Q: What does r²SCAN give for FeNi3Si2 in No. 26?
A: The largest atomic moment is 2.14 μB, the magnetisation is 0.00 T, the size of the spin polarisation at Fermi level is 0.00 % and the lead of parallel spins over the best other order is -54 meV per magnetic atom.

Q: What does r²SCAN give for LaFe2Ga6 in No. 123?
A: The largest atomic moment is 2.18 μB, the magnetisation is 0.00 T, the size of the spin polarisation at Fermi level is 0.00 % and the lead of parallel spins over the best other order is -67.4 meV per magnetic atom.

Task: estimate the r2SCAN+rVV10 result for SnIr2O6 in No. 31 (remark: the magnetic order is undecided).
Answer: largest atomic moment 0.26 μB, magnetisation 0.00 T, size of the spin polarisation at Fermi level 0.00 % and lead of parallel spins over the best other order -4 meV per magnetic atom

Task: estimate the r²SCAN result for TbFe4Si2 in No. 58 (remark: 4f moments left out).
Answer: largest atomic moment 2.60 μB, magnetisation 1.08 T, size of the spin polarisation at Fermi level 23 % and lead of parallel spins over the best other order 7 meV per magnetic atom

Experimentally, Fe2O3 (α, corundum, R-3c) has an ordered moment of 5 μB (for Fe). Experimentally, Fe2O3 (γ (spinel), Fd-3m) has a saturation magnetisation of 0.52 T.
Task: estimate the r2SCAN+U result for iron(III) oxide in No. 141.
Answer: largest atomic moment 3.91 μB, magnetisation 1.04 T and lead of parallel spins over the best other order -168 meV per magnetic atom

Task: estimate the r2SCAN+U result for YNiCoO4 in No. 14.
Answer: largest atomic moment 1.65 μB, magnetisation 0.00 T and lead of parallel spins over the best other order -17 meV per magnetic atom

Experimentally, Cr2O3 (R-3c) has an ordered moment of 2.48 μB (for Cr, spherical neutron polarimetry).
Task: estimate the HSE result for chromium(III) oxide in No. 155.
Answer: largest atomic moment 2.47 μB, magnetisation 0.00 T and lead of parallel spins over the best other order -89 meV per magnetic atom

Q: What does r²SCAN give for Mg2ZrCr in No. 129?
A: The largest atomic moment is 2.80 μB, the magnetisation is 0.00 T and the size of the spin polarisation at Fermi level is 0.00 %.

Q: What does r2SCAN+rVV10 give for RuSiO5 in P1?
A: The largest atomic moment is 1.08 μB and the magnetisation is 0.07 T.

Task: estimate the r²SCAN result for Mo4CrFe3Pt8 in No. 123.
Answer: largest atomic moment 3.33 μB, magnetisation 0.35 T, size of the spin polarisation at Fermi level 40 % and lead of parallel spins over the best other order -127 meV per magnetic atom

Q: What does r2SCAN+U+rVV10 give for FeGeF7 in No. 14?
A: The largest atomic moment is 4.06 μB, the magnetisation is 0.00 T and the lead of parallel spins over the best other order is -91 meV per magnetic atom.

Q: What does r2SCAN+rVV10 give for Ni3GeS5 in No. 31?
A: The largest atomic moment is 1.37 μB, the magnetisation is 0.00 T and the size of the spin polarisation at Fermi level is 0.00 %.